{"compound": "Ru4PbSi3", "space_group": "R3, rhombohedral", "method": "DFT-PBE", "enthalpy of formation [eV atom⁻¹]": -0.19}
{"compound": "vacancy-ordered double perovskite Rb2SnCl6", "method": "DFT-PBEsol", "enthalpy of formation [eV atom⁻¹]": -1.55, "experiment": "formation enthalpy -1529 kJ/mol (powder, 298 K, solution calorimetry)"}